InS (indium sulfide) (R3̄m, No. 166)
functional: HSE06+D3
calculated lowest direct band-gap energy E_dir: 1.726 eV
directionally averaged hole effective mass (harmonic mean): 0.421 m_e
observed: InS (orthorhombic, Pnnm): smallest direct gap 2.58 eV (single crystal, 10 K, optical absorption)

Y4Pd12PS15 (R32)
functional: DFT (PBEsol)
DOS near E_F (about ±0.4 eV): 0.278 states/eV per atom